Simulation summary

Within DFT-PBE, a neutral molybdenum vacancy in Mo3IrO8 [R-3] (periodic cell with 24 atoms) is found to have an average outward displacement of the defect's nearest neighbors of 0.323 Å and a largest host-atom relaxation distance of 0.360 Å. Within DFT-PBEsol, the (11-20) facet of GaAl2Sb3 [P3m1] (thickness t = 10.9 Å) is found to have a VBM depth below vacuum of 4.7 eV. A sheet of PbGeAs2 [Cm] (1-layer slab) was studied in MACE-MPA-0+D3(BJ) (machine-learned potential), where its cleavage energy E_cl equals 0.6 J/m2. wurtzite boron nitride was studied in MS2 (remark: doubtful: it includes the strain energy of another functional's geometry), where its ΔE_f equals -1.3 eV per atom. Experimentally, it has a formation enthalpy of -263.2 kJ/mol, or -1.364 eV/atom (powder, 298.15 K, fluorine bomb calorimetry). Within DFT-PBE, Ca2Zn2S3Se [P3m1] is found to have a cell volume per atom of 26 Å^3/atom. Within DFT-PBEsol, a titanium substitutional on indium (next to 4 Sb) in In2Al2AsSb3 [Pmm2] (12.5% Ti doping) (remark: doubtful) is found to have a computed widest gap in the density of states around E_F of 0.314 eV. Within DFT (LDA), the (001) facet of β-tin silicon [I4_1/amd] (thickness t = 6.6 Å) is found to have a mean nearest-neighbor separation of 2.403 Å, a vertical distance between the film's topmost and bottommost nuclei of 5.327 Å and a shortest nearest-neighbor distance of 2.366 Å. Se substituting for Sb (next to 3 B and 1 Ga) in GaBSb2 [R3m] (1 in 14) was studied in DFT-PBE, where its density of states within about 0.4 eV of the Fermi energy equals 0.152 states/eV per atom. A hafnium substitutional on titanium (site 2 of 2) in WTi3C4 [R-3m] (1/12 substitution) was studied in r2SCAN+SOC, where its density of states within about 0.4 eV of the Fermi energy equals 0.257 states/eV per atom. The (010) facet of Al5InAs6 [Cm] (thickness t = 12.2 Å) was studied in revPBE, where its CBM depth below vacuum equals 4.0 eV. Within DFT-r2SCAN, Mg2CdHg3Te6 [C2] is found to have a cell volume per atom of 35 Å^3/atom. The (110) facet of zinc germanate [I-42d] (thickness t = 5.0 Å) was studied in DFT-PBEsol, where its CBM depth below vacuum equals 5.5 eV. A magnesium substitutional on aluminum in CuPt-ordered In0.5Al0.5P (1/7 substitution) was studied in DFT-PBEsol, where its a equals 4.013 Å, its lattice parameter c equals 19.81 Å, its average distance from the dopant site to its 4 nearest neighbors equals 2.526 Å and its relative change in volume per atom equals 0.934 %. The (11-20) facet of CdHgSeTe [P3m1] (thickness t = 4.5 Å) was studied in HSEsol, where its VBM depth below vacuum equals 6.1 eV. A sheet of TiSnSe4 [P2/m] (layer count 2) was studied in DFT-PBEsol, where its density of states within about 0.2 eV of the Fermi energy equals 0.229 states/eV per atom. Within DFT (LDA), AlBN2 [R3m] (remark: doubtful: it includes the strain energy of another functional's geometry) is found to have a ΔE_f of -1.5 eV per atom. Within DFT-PBE, a neutral silicon vacancy (next to 4 Si) in ordered Sn0.125Si0.375Ge0.5 [P3m1] (periodic cell with 32 atoms) is found to have a density of states within about 0.4 eV of the Fermi energy of 0.179 states/eV per atom. Within MACE-MPA-0 (machine-learned potential), a germanium substitutional on antimony in InAlAsSb [P3m1] (1/9 substitution) is found to have a substitution energy of 0.4 eV. Within MACE-MPA-0 (machine-learned potential), NaLiTaNbS6 [R3] is found to have a ΔE_f of -0.9 eV per atom. SnPt2S6 [C2/m] was studied in HSE06@PBE, where its computed band gap equals 1.8 eV. Ge substituting for Al (next to 4 Cu and 4 Ir) in IrCoCu2Al4 [P4mm] (12.5% Ge) was studied in DFT-PBEsol, where its a equals 2.918 Å, its lattice parameter c equals 12.00 Å, its average distance from the dopant site to its 8 nearest neighbors equals 2.601 Å and its relative change in volume per atom equals 1.158 %. WMo2 [P-3m1] was studied in DFT (LDA), where its density of states within about 0.2 eV of the Fermi energy equals 0.558 states/eV per atom and its Fermi velocity averaged over the Fermi surface equals 7.670 10⁵ m/s. A sheet of ordered MgI1.25Br0.75 [Cm] (1-layer slab) was studied in r2SCAN+D3(BJ), where its ΔE_f equals -1.6 eV per atom. Pb6Sn4Se3STe6 [C2] was studied in MACE-MPA-0 (machine-learned potential), where its ΔE_f equals -0.4 eV per atom.